First-principles data

1. CoMn$_2$O$_6$ [C2/m], at a temperature of 300 K: r2SCAN+U+rVV10 wavenumber below which vibrational modes carry 50% of the heat current 143 cm-1, wavenumber below which vibrational modes carry 90% of the heat current 293 cm-1
2. A-site-ordered perovskite TmCu3Fe4O12 [Im-3]: r2SCAN+U enthalpy of formation -1.6 eV/atom
3. Sm$_3$GaO$_6$ [Cmc2$_1$], at a temperature of 600 K: DFT-r2SCAN size of cubic forces relative to harmonic forces in per cent for classical thermal motion 23, 4ph percentage of the scattering rate of heat-carrying modes 10, wave-like tunneling share of κ$_L$ in percent 19
4. Sr$_2$(CN$_2$)Cl$_2$ [C2/m]: DFT-r2SCAN heat capacity per unit mass at constant volume and 298 K 0.492 J/g·K
5. In$_2$SiS$_3$ [P-1], holes: HSE06 with spin–orbit coupling thermoelectric power at 300 K and a carrier density of 1e+18 cm⁻³ 531 uV/K, thermoelectric power at 300 K and a carrier density of 1e+19 cm⁻³ 335 uV/K, thermoelectric power at 300 K and a carrier density of 1e+20 cm⁻³ 156 uV/K, thermoelectric power at 300 K and a carrier density of 1e+21 cm⁻³ 46 uV/K
6. CaIr$_2$P$_2$ [P3$_2$21]: DFT-r2SCAN ω$_{LO}$,max 529 cm-1
7. Ba$_2$CaGa$_2$As$_4$ [C2/m], electron carriers: r2SCAN with spin–orbit coupling (remark: The undoped crystal's own electrons and holes change the coefficient by 10 μV/K or more up to 10¹⁸ per cm³ at 300 K, up to 10¹⁹ at 600 K and up to 10²⁰ at 900 K, and the second set's often at heavier doping and lower temperature too. Those values hang on the gap, and on giving electrons and holes the same relaxation time. r2SCAN usually makes a gap too narrow. HSE06 gives these bands a gap of 0.52 eV) thermoelectric power at 600 K and a carrier density of 1e+18 cm⁻³ -122 uV/K, thermoelectric power at 600 K and a carrier density of 1e+19 cm⁻³ -199 uV/K, thermoelectric power at 600 K and a carrier density of 1e+20 cm⁻³ -172 uV/K, thermoelectric power at 600 K and a carrier density of 1e+21 cm⁻³ -26 uV/K
8. Ca$_2$TiO$_4$ [Fddd], at a temperature of 300 K: DFT-r2SCAN a-axis lattice thermal conductivity 3.9 W/mK, lattice thermal conductivity κ$_l$ in the b direction 5.6 W/mK, lattice part of the thermal conductivity along c 6.1 W/mK
9. Fe2TiO5 [Cmcm]: r2SCAN+U average on-site force constant of Fe 255 N/m, average on-site force constant of Ti 343 N/m, average on-site force constant of O 208 N/m
10. orthorhombic Y$_2$W$_3$O$_{12}$: DFT-r2SCAN lattice vibrational free energy at 50 K 67 meV per atom, lattice vibrational free energy at 100 K 64 meV per atom, lattice vibrational free energy at 200 K 49 meV per atom, lattice vibrational free energy at 298 K 27 meV per atom, lattice vibrational free energy at 600 K -77 meV per atom, lattice vibrational free energy at 1000 K -269 meV per atom
11. BaAu$_2$SnSeS$_3$ [P1]: r2SCAN with spin–orbit coupling (remark: The undoped crystal's own electrons and holes change the coefficient by 10 μV/K or more up to 10¹⁸ per cm³ at 900 K, and the second set's often at heavier doping and lower temperature too. Those values hang on the gap, and on giving electrons and holes the same relaxation time. r2SCAN usually makes a gap too narrow. HSE06 gives these bands a gap of 1.42 eV) n$_i$ at 600 K 2.6e+15 cm⁻³, n$_i$ at 900 K 1.3e+17 cm⁻³
12. K$_2$TiF$_6$ [Fm-3m]: DFT-r2SCAN (remark: has imaginary modes; without LO-TO splitting) highest phonon wavenumber at q = 0 (without LO–TO splitting) 608 cm-1 [expt.: K2TiF6 (trigonal, P-3m1): highest zone-centre phonon 614 cm⁻¹ (powder, Raman and INS)]